DFT results

Ga4N3Sb (P3m1), at 0.5 GPa by r2SCAN+rVV10 -> unit-cell parameter a 3.160 Å, c-axis length 14.00 Å, ρ 6.070 g/cm^3, mean nearest-neighbour distance 2.041 Å, smallest first-neighbour distance of gallium 1.935 Å, longest Ga–X distance (X = first-shell neighbor) 1.989 Å
Na₃Ni₃MnO₈ (R-3m, rhombohedral) by PBE+U -> mean atomic volume 11.0 Å³/atom
ScPb2TaO6 (Amm2), -2% biaxial strain in the (001) plane by HSE03 -> computed band gap E_g 3.67 eV
Pb₆SSe₃Te₂ (P3m1, trigonal) by DFT (PBEsol) -> computed lowest direct band-gap energy E_dir 0.335 eV
Ga₅AlP₄As₂ (P3m1, trigonal), uniaxially strained by -1.6% along [11-20] by WC (remark: doubtful: the result may have an error that comes from the set-up or the analysis) -> m_e* 0.22 m₀
Sc₂Ta₂GaAs (F222, orthorhombic) by DFT (PBE) -> longest As–X distance (X = first-shell neighbor) 2.794 Å
VWS2Se2 (P3m1) by MS2 -> magnetic moment 0.16 μB/atom
ZrW₄N₅ (I4/m, tetragonal), at the lattice parameters of ZrTi₄N₅ by DFT (PBE) (remark: doubtful) -> average DOS within approximately ±0.2 eV of the Fermi level 0.345 states/eV per atom
SnGeGaSb₃Te₈ (Pm, monoclinic), uniaxially strained by +2.4% along [010] by DFT-LDA (remark: doubtful) -> strain-induced change in total energy 2.366 meV atom⁻¹
Rb₃Ni₂F₇ (I4/mmm, tetragonal) by PBE+U -> ΔH_f -2.70 eV atom⁻¹
rock-salt RbBr (Fm-3m), +1.5% biaxial strain in the (110) plane by DFT-LDA -> hole effective mass m_h* harmonically averaged over directions 1.241 m₀, strain-induced change in total energy 1.602 meV atom⁻¹, mean biaxial stress (tension positive) 0.437 GPa
ordered In₀.₅Ga₀.₅ (Pm-3m, cubic) by DFT-LDA -> ΔH_f 0.07 eV atom⁻¹
Y2PN (P4/mmm) by optB88-vdW -> modulus of rigidity (Hill average) 82.12 GPa, aggregate Young's modulus Y (VRH) 197.0 GPa, elastic stiffness constant C11 213.9 GPa, elastic stiffness constant C12 68.59 GPa, elastic stiffness constant C13 44.09 GPa, elastic stiffness constant C33 241.7 GPa
Ti₂N₂O (Cmc2₁, orthorhombic), biaxially strained by -2% in the (100) plane by PBE0 -> computed band gap E_g 4.07 eV
NbWS₃Se (P3m1, trigonal), uniaxially strained by +1% along [11-20] by optB86b-vdW -> average DOS within approximately ±0.2 eV of the Fermi level 0.453 states/eV per atom
ordered Ge₁.₅Si₁.₅N₄ (P-6, hexagonal), (0001)-plane biaxial strain: +3%, cell clamped out of plane by PBE+D3 -> computed lowest direct band-gap energy E_dir 2.595 eV
shandite-type Ni₃Sn₂S₂ (R-3m, rhombohedral) by DFT (PBEsol) -> unit-cell parameter a 5.421 Å, c-axis length 13.01 Å, ρ 7.185 g/cm^3, mean nearest-neighbour distance 2.316 Å, smallest first-neighbour distance of sulfur 2.165 Å, longest S–X distance (X = first-shell neighbor) 2.165 Å [experiment: a = 5.464, c = 13.196 Å (diffraction), density 6.97 g/cm³ (rhombohedral, calculated from X-ray cell)]
zincblende copper monoiodide by MACE-MPA-0 (machine-learned potential) -> modulus of rigidity (Hill average) 13.78 GPa, aggregate Young's modulus Y (VRH) 36.90 GPa, elastic stiffness constant C11 49.30 GPa, elastic stiffness constant C12 32.69 GPa, elastic stiffness constant C44 19.34 GPa, Poisson's ratio (Voigt–Reuss–Hill average) 0.339 [experiment: C11 45.1 GPa (sphalerite), C12 30.7 GPa (sphalerite), C44 18.2 GPa (sphalerite)]
NaAgCl₂ (P4/mmm, tetragonal) by DFT (PBE) -> bulk elastic modulus 33 GPa
β-tridymite SiO2 (P63/mmc), +1.2% biaxial strain in the (0001) plane by PET-OMat-S+D3(BJ) (machine-learned potential) -> strain-induced change in total energy 4.245 meV atom⁻¹, mean biaxial stress (tension positive) 3.272 GPa
TiSSe (P-3m1, trigonal), at the lattice parameters of ZrSSe by PBE+D3(BJ) -> mean nearest-neighbour distance 2.543 Å, mean bond length between the Ti site and its 6 nearest neighbours 2.543 Å
LiHg₆Cd (P4/mmm, tetragonal) by DFT (PBEsol) -> average DOS within approximately ±0.2 eV of the Fermi level 0.309 states/eV per atom
TiNbInC (P6₃mc, hexagonal) by DFT (PBE) -> computed band gap E_g 0.00 eV
KNaO (F-43m, cubic), pressure: 15 GPa by DFT (PBE) -> mean atomic volume 14.7 Å³/atom